First-principles data

Compound	Space group	System	Functional	Remark	Result	expt.
Al₃BN₄	R3m	-	rev-vdW-DF2	doubtful: it includes the strain energy of another functional's geometry	energy of formation -1.30 eV/atom	-
cubic perovskite caesium cadmium chloride	-	-	BEEF-vdW	-	energy of formation -1.64 eV/atom	CsCdCl3 (6-layer polytype, P63/mmc): formation enthalpy = -873 kJ/mol, or -1.81 eV/atom (powder, 298.1 K, solution calorimetry)
Rb₃Al₂GaBi₃H₃	R3	-	HSE	-	lowest optical phonon at the zone centre (negative if imaginary) 45.35 cm⁻¹	-
In₃Al₄P₄As₃	R3m	at 4 GPa	PET-OMat-S (machine-learned potential)	without LO-TO splitting	top optical phonon 458 cm-1	-